Computed values

Task: estimate the r2SCAN+rVV10 result for Na2Pd5GeI2Br2 (space group I4/mmm) (no spin).
Answer: volume per atom 23.0 Å³/atom

Q: What does r²SCAN give for orthorhombic NbMo$_3$B$_5$ (space group Cmcm, no. 63)?
A: The volume per atom is 9.9 Å³/atom.

Task: estimate the r2SCAN+rVV10 result for cubic Y$_3$ScSb$_4$ (space group Pm$\bar{3}$m, no. 221).
Answer: volume per atom 28.6 Å³/atom

Q: What does r2SCAN+rVV10 give for rock-salt indium nitride?
A: The volume per atom is 12.5 Å³/atom.
Experimentally, InN (P63mc) has a volume of 15.39 Å³/atom (diffraction).

Task: estimate the r²SCAN result for trigonal Ho$_{14}$Si$_3$As$_{13}$ (space group P$\bar{3}$m1, no. 164).
Answer: volume per atom 23.5 Å³/atom

Q: What does HSE give for triclinic LiZn$_6$Al$_{17}$Te$_{32}$ (space group P1, no. 1)?
A: The volume per atom is 31.3 Å³/atom.

Task: estimate the r²SCAN result for tetragonal HfTaAl$_2$ (space group I4/mmm, no. 139).
Answer: volume per atom 17.5 Å³/atom

Q: What does r²SCAN give for Ag7Au8As (space group I4/mmm)?
A: The volume per atom is 17.5 Å³/atom.